| compound | space group | experiment | theory | remark | result |
|---|---|---|---|---|---|
| CaCu3Ni4O12 | Im-3 | - | r²SCAN | - | bulk modulus 220 GPa |
| Cs3H2Sb | P-1 | - | r²SCAN | - | bulk modulus 10 GPa |
| Hf6Al7 | R-3m | - | the RPA on formation and cohesion (on r2SCAN's orbitals) | - | cohesive energy by the RPA 5.09 eV per atom; formation energy by the RPA -0.42 eV per atom |
| Cu3O4P | P-3m1 | - | r²SCAN | - | volume 11.4 Å³ per atom |
| half-Heusler PdSbY | - | - | the RPA on a second structure type (on r2SCAN's orbitals) | - | relative energy of the ZrBeSi-type form by the RPA 134 meV per atom; absolute RPA energy difference from the ZrBeSi-type form 134 meV per atom |
| B3Mn5 | I4/mcm | - | r²SCAN | - | volume 9.1 Å³ per atom |
| Be3Te4Zn | P-43m | - | r²SCAN | - | volume 24.1 Å³ per atom |
| GeLaRh | Pnma | - | r²SCAN | - | formation energy -0.94 eV per atom |
| CaAuSb | P63mc | - | r²SCAN | - | bulk modulus 50 GPa |
| Al5CoFe4 | P4/mmm | - | r²SCAN | - | density 5.55 g/cm³; energy above competing phases 17 meV/atom; cohesive energy 4.42 eV/atom; states at Fermi level 0.26 per eV per atom |
| Ge2SSe | Pmc2_1 | Ge2SSe (alloy, Pnma): band gap 1.38 eV (polarised absorption and photoreflectance) | HSE | - | calculated band gap 1.55 eV |
| bixbyite In2O3 | Ia-3 | band gap 2.7 eV (bixbyite, indirect, from optical absorption, approximate) | HSE | - | calculated band gap 2.60 eV |
| GeIr2Y2 | Immm | - | r²SCAN | - | volume 20.0 Å³ per atom |
| orthorhombic perovskite O3RhTb | - | - | derived from DFT (r2SCAN) | 4f levels left out | band gap of the r2SCAN run from which G0W0 starts 1.16 eV |
| Ti2MoPb | P4/mmm | - | r²SCAN | - | energy given off on taking up H2 1.43 eV per molecule; mass that the first step takes up as H2 0.44 % |
| Ge3Mg2O8 | P6_3mc | - | r²SCAN | - | shear modulus 79 GPa; Young's modulus 204 GPa |